Hg2Zn2Cd2S3Se3 (space group P1), P1 atomic arrangement with 56% mixed pairs
functional: r2SCAN
mean atomic volume: 25.2 A^3/atom

AlAgO2 (space group P63/mmc), shear strain of +3.6% between the [11-20] and [1-100] directions
functional: PET-OMat-S (machine-learned potential)
energy relative to the unstrained structure: 4.726 meV atom⁻¹
τ: 3.683 GPa

In2Si (space group Fm-3m)
functional: vdW-DF-cx
lowest Γ-point phonon frequency excluding acoustic modes (imaginary reported as negative): 105.4 cm-1

CrMo8 (space group I4/mmm)
functional: r2SCAN
mean atomic volume: 15.2 A^3/atom

GeGa2Te4 (space group R-3m)
functional: r2SCAN+rVV10
electronic DOS in a window of about ±0.2 eV centered on the Fermi energy: 0.308 states/eV per atom

4H hexagonal Ag, shear strain of +3% between the [1-100] and [11-20] directions
functional: r2SCAN
computed energy band gap: 0.00 eV
expt.: unstrained Ag (Fm-3m): band gap = 0 eV (a metal, no gap)

Ni2PtFeCo2 (space group P4mm)
functional: MACE-MPA-0 (machine-learned potential)
ΔH_f: 0.00 eV atom⁻¹

scheelite-type BaWO4 (space group I41/a), -3.6% uniaxial strain along [001], other dimensions held
functional: evGW0@r2SCAN
computed energy band gap: 7.49 eV

TaYN2O (space group P4mm), at 5 GPa
functional: PBEsol
directionally averaged hole effective mass (harmonic mean): 0.399 m_0

ZnCd2PbSe4 (space group P1), P1 atomic arrangement with 58% mixed pairs
functional: PET-OMat-S+D3(BJ) (machine-learned potential)
mean atomic volume: 27.1 A^3/atom

SnY3Mg2 (space group P-3m1)
functional: PET-OMat-S (machine-learned potential)
bulk modulus: 47 GPa

Sn4HgS2Te3 (space group I4/mmm)
functional: PBEsol
electronic DOS in a window of about ±0.2 eV centered on the Fermi energy: 0.336 states/eV per atom

PbNb5 (space group Cmmm)
functional: PET-MAD-S 1.6 (machine-learned potential)
lowest Γ-point phonon frequency excluding acoustic modes (imaginary reported as negative): 64.94 cm-1

fcc W
functional: PBEsol
remark: doubtful: the cell is unstable against strain in DFT
elastic constant C11: 89.00 GPa
elastic constant C12: 408.4 GPa
elastic constant C44: -127.3 GPa

Bi2S2Te (space group R3m)
functional: LDA
mean atomic volume: 26.7 A^3/atom

Rh
functional: MEAM (force field)
mean atomic volume: 13.7 A^3/atom
expt.: volume = 13.75 Å³/atom (diffraction)

Sc3Cu4 (space group I4/mmm), +0.8% biaxial strain in the (001) plane
functional: PBEsol
mean atomic volume: 16.0 A^3/atom

ZnLaGe (space group P63/mmc)
functional: OFR2
ΔH_f: -0.78 eV atom⁻¹

AlV2 (space group Fmmm)
functional: HSE06
ΔH_f: -0.23 eV atom⁻¹

Ti3S5Se (space group P3m1)
functional: LDA
electronic DOS in a window of about ±0.2 eV centered on the Fermi energy: 0.650 states/eV per atom

Ga2Ir2La (space group P4/nmm)
functional: HSE06
electronic DOS in a window of about ±0.2 eV centered on the Fermi energy: 0.345 states/eV per atom
G_VRH: 44.13 GPa
Young's modulus E in the Hill approximation: 120.2 GPa
elastic constant C11: 217.3 GPa
elastic constant C12: 93.66 GPa
elastic constant C13: 118.6 GPa

CaY3Al8 (space group R3m), -1% biaxial strain in the (0001) plane
functional: TASK
computed energy band gap: 0.00 eV

Co5Hf (space group F-43m)
functional: PET-OMat-S (machine-learned potential)
mean atomic volume: 12.6 A^3/atom

Ga5CoU (space group P4/mmm)
functional: PBEsol
mean atomic volume: 16.4 A^3/atom
expt.: volume = 17.24 Å³/atom (diffraction)

SrO2 (space group Pnma), +1.6% biaxial strain in the (001) plane
functional: r2SCAN
mean atomic volume: 17.5 A^3/atom
expt.: unstrained SrO2 (I4/mmm): volume = 13.76 Å³/atom (diffraction)

GaFe4Ti3 (space group P4/mmm), under biaxial strain of +4.5% in the (001) plane
functional: HSE06
electronic DOS in a window of about ±0.2 eV centered on the Fermi energy: 0.277 states/eV per atom

C4H8N10O8 (space group P-1)
functional: HSEsol
remark: doubtful
conduction-band effective mass: 4.04 m_0

CdPbSe2 (space group P63mc), uniaxial [11-20] strain of -1.5%
functional: rev-vdW-DF2
computed smallest direct gap: 1.050 eV

MgCdY6Sn4 (space group P4/mmm)
functional: MACE-MPA-0 (machine-learned potential)
remark: without LO-TO splitting
top zone-centre optical mode: 210 cm-1

Al4CuNiRh2 (space group Amm2), using the Co2NiCuAl4 cell parameters
functional: r2SCAN
electronic DOS in a window of about ±0.2 eV centered on the Fermi energy: 0.342 states/eV per atom
G_VRH: 106.3 GPa
Young's modulus E in the Hill approximation: 281.1 GPa
Poisson's ratio (Hill): 0.322
longitudinal sound velocity v_l (polycrystalline): 7.263 km s⁻¹
speed of sound (shear waves, polycrystal): 3.719 km s⁻¹

Zn3MgSeTe3 (space group P3m1)
functional: r2SCAN
ΔH_f: -0.71 eV atom⁻¹

Co8Ru (space group I4/mmm)
functional: r2SCAN
ΔH_f: 0.03 eV atom⁻¹